DFT results

SnGeSiS6 (Cc) (-2% biaxial strain in the (001) plane) was studied in GGA-PBE, where its atomic volume equals 25.1 Å³ per atom. Within r2SCAN meta-GGA, MnP-type NiSi (Pnma, #62) (biaxially strained by +1% in the (001) plane) is found to have an atomic volume of 12.0 Å³ per atom. Measurements on unstrained NiSi (Pnma) find a volume of 12.09 Å³/atom (diffraction). Within GGA-PBE, Y2AlN3 (P-3m1) (at 3 GPa) is found to have an atomic volume of 12.4 Å³ per atom. tetradymite-type Sb2SeTe2 (R-3m) (+1.5% biaxial strain in the (0001) plane) was studied in DFT-LDA, where its atomic volume equals 29.6 Å³ per atom. Experiment gives unstrained Sb2SeTe2 (R-3m) a volume of 30.32 Å³/atom (302 K, diffraction). Within GGA-PBE, β-BiFeO<sub>3</sub> (Pnma, #62) is found to have an atomic volume of 12.1 Å³ per atom. In the lab, BiFeO3 (R3c) shows a volume of 12.47 Å³/atom (295 K, diffraction). Within r²SCAN+D3(BJ), LiOH (P4/nmm) (-1% biaxial strain in the (001) plane) is found to have an atomic volume of 8.1 Å³ per atom. In experiments on unstrained LiOH (P4/nmm), the volume is 9.08 Å³/atom (diffraction). CdZnO<sub>2</sub> (P1, #1) (Cm-type order, 58% pairs of dissimilar atoms) was studied in r2SCAN meta-GGA, where its atomic volume equals 14.0 Å³ per atom. Within PET-OMat-S (machine-learned potential), ScAlN<sub>2</sub> (R-3m, #166) (uniaxial strain ∥ [11-20]: +2%) is found to have an atomic volume of 10.1 Å³ per atom. FeCoPdNi (Pmmm, #47) was studied in PET-OMat-S (machine-learned potential), where its atomic volume equals 12.3 Å³ per atom. defect chalcopyrite CdGa<sub>2</sub>Se<sub>4</sub> (I-4, #82) was studied in GGA-PBE, where its atomic volume equals 27.0 Å³ per atom. Experiment gives it a volume of 25.28 Å³/atom (diffraction). pyrite-type CdSe<sub>2</sub> was studied in GGA-PBEsol, where its atomic volume equals 24.1 Å³ per atom. Cd<sub>4</sub>S<sub>3</sub>Se (Amm2, #38) was studied in PET-OMat-S (machine-learned potential), where its atomic volume equals 27.1 Å³ per atom. face-centered cubic Ru was studied in GGA-PBEsol, where its atomic volume equals 13.4 Å³ per atom. When Ru (P63/mmc) is measured, the volume is 13.55 Å³/atom (diffraction). Within GGA-PBEsol, CdHgTe<sub>2</sub> (P3m1, #156) is found to have an atomic volume of 34.3 Å³ per atom. Within GFN1-xTB (tight binding), WMoS2Se2 (Pm) (+1% biaxial strain in the (001) plane) is found to have an atomic volume of 18.5 Å³ per atom. Within r2SCAN meta-GGA, CoPt<sub>2</sub>NiSi<sub>4</sub> (Pm, #6) (biaxially strained by +1.5% in the (001) plane) is found to have an atomic volume of 13.5 Å³ per atom.